Ba2Cu7(AsO4)6 (P-1): calculated and measured properties

Volume. Calculations give 12.89 Å³/atom with r2SCAN+U and 12.88 Å³/atom with r2SCAN. Experiment gives 12.82 Å³/atom (diffraction).